First-principles data

- Rb2ZrBr2Cl4 in I4/mmm: r²SCAN+rVV10 calculated band gap 3.4 eV [measured: Rb2ZrBr2Cl4 (alloy, Fm-3m): optical gap 3.78 eV (optical band gap)]